Simulation summary

Calculations on cubic caesium lead fluoride (Pm-3m) with PBEsol yield a calculated density of 5.951 g/cc, an average nearest-neighbor distance ⟨dNN⟩ of 2.601 Å, a cell parameter a of 4.803 Å and an average Pb-site bond length (6 nearest neighbors) of 2.402 Å. Experiment gives it a density of 6 g/cm³ and a = 4.775 Å (diffraction).
Calculations on monoclinic In6Te7 (P21/m) with PBEsol yield a calculated density of 6.706 g/cc, an average nearest-neighbor distance ⟨dNN⟩ of 2.932 Å, a cell parameter a of 9.889 Å, a unit-cell edge length b of 4.359 Å, a unit-cell parameter c of 18.44 Å and a β angle of the conventional unit cell of 99.60 deg.
With LDA, we obtain for trigonal Ti3SnO8 (P3m1) a calculated density of 2.171 g/cc, an average nearest-neighbor distance ⟨dNN⟩ of 1.797 Å, a cell parameter a of 5.955 Å, a unit-cell parameter c of 9.721 Å and an average Ti-site bond length (4 nearest neighbors) of 1.795 Å.
Calculations on cubic NbTiBa2O6 (Fm-3m) with PBEsol yield a calculated density of 6.466 g/cc, an average nearest-neighbor distance ⟨dNN⟩ of 2.181 Å, a cell parameter a of 8.069 Å and an average Nb-site bond length (6 nearest neighbors) of 2.023 Å.
Calculations on trigonal Zn2BeSSe2 (P3m1) with r2SCAN yield a calculated density of 4.577 g/cc, an average nearest-neighbor distance ⟨dNN⟩ of 2.308 Å, a cell parameter a of 3.826 Å, a unit-cell parameter c of 9.440 Å and an average Be-site bond length (4 nearest neighbors) of 2.270 Å.
With PBEsol, we obtain for tetragonal Ti2LaKO6 (P4/mmm) (started as Cm) a calculated density of 5.208 g/cc, an average nearest-neighbor distance ⟨dNN⟩ of 2.092 Å, a cell parameter a of 3.886 Å, a unit-cell parameter c of 7.805 Å and a shortest interatomic distance involving Ti of 1.903 Å.
Calculations on cubic Ga3SbN4 (P-43m) with PBEsol yield a calculated density of 6.159 g/cc, an average nearest-neighbor distance ⟨dNN⟩ of 2.016 Å, a cell parameter a of 4.708 Å and an average Sb-site bond length (4 nearest neighbors) of 2.205 Å.
Calculations on monoclinic InSc3O6 (Pc) with PBEsol yield a calculated density of 4.995 g/cc, an average nearest-neighbor distance ⟨dNN⟩ of 2.075 Å, a cell parameter a of 5.364 Å, a unit-cell edge length b of 5.499 Å, a unit-cell parameter c of 9.444 Å and a β angle of the conventional unit cell of 124.4 deg.
Calculations on SnHfSi2O8 (Pm) with PBEsol yield a calculated density of 6.650 g/cc, an average nearest-neighbor distance ⟨dNN⟩ of 1.862 Å, a cell parameter a of 4.447 Å, a unit-cell edge length b of 2.966 Å, a unit-cell parameter c of 9.113 Å and a β angle of the conventional unit cell of 90.00 deg.
Calculations on rhombohedral CuYOSe (R3m) with PBEsol yield a calculated density of 5.906 g/cc, an average nearest-neighbor distance ⟨dNN⟩ of 2.223 Å, a cell parameter a of 3.903 Å, a unit-cell parameter c of 15.82 Å and an average Cu-site bond length (6 nearest neighbors) of 2.506 Å.
With PBEsol, we obtain for Ga2AsSb (P3m1) a calculated density of 5.453 g/cc, an average nearest-neighbor distance ⟨dNN⟩ of 2.507 Å, a cell parameter a of 4.152 Å, a unit-cell parameter c of 6.855 Å and an average Ga-site bond length (4 nearest neighbors) of 2.554 Å.
Calculations on Li3NbS4 (P-43m) with PBEsol yield a calculated density of 1.847 g/cc, an average nearest-neighbor distance ⟨dNN⟩ of 2.358 Å, a cell parameter a of 6.014 Å and an average Li-site bond length (4 nearest neighbors) of 2.512 Å. In the lab, Li3NbS4 (rock salt) shows a density of 2.92 g/cm³ (powder, mechanochemically prepared, may contain amorphous phase, gas pycnometry).
Calculations on tetragonal Al4La (I4/mmm) with r2SCAN yield a calculated density of 3.876 g/cc, an average nearest-neighbor distance ⟨dNN⟩ of 2.752 Å, a cell parameter a of 4.347 Å, a unit-cell parameter c of 11.19 Å and an average La-site bond length (16 nearest neighbors) of 3.437 Å. When Al4La (I4/mmm) is measured, the density is 4.08 g/cm³ (tetragonal, X-ray density) and a = 4.43 Å (BaAl4 type).
With PBEsol, we obtain for orthorhombic TiZrPbSrO6 (Pmm2) a calculated density of 6.609 g/cc, an average nearest-neighbor distance ⟨dNN⟩ of 2.050 Å, a cell parameter a of 5.618 Å, a unit-cell edge length b of 5.645 Å, a unit-cell parameter c of 4.198 Å and an average Sr-site bond length (4 nearest neighbors) of 2.610 Å.
With PBEsol, we obtain for orthorhombic Sn2Ce3Ca3 (Pmmm) a calculated density of 5.790 g/cc, an average nearest-neighbor distance ⟨dNN⟩ of 3.251 Å, a cell parameter a of 4.603 Å, a unit-cell edge length b of 5.067 Å, a unit-cell parameter c of 9.567 Å and an average Ce-site bond length (12 nearest neighbors) of 3.390 Å.
Calculations on hexagonal disodium disulfide (P63/mmc) (started as NiAs type) with PBE yield a calculated density of 2.224 g/cc, an average nearest-neighbor distance ⟨dNN⟩ of 2.838 Å, a cell parameter a of 3.404 Å, a unit-cell parameter c of 8.191 Å and a shortest interatomic distance involving Na of 2.838 Å. Measurements on NaS (α, Na2O2 type, P-62m) find a density of 2.01 g/cm³.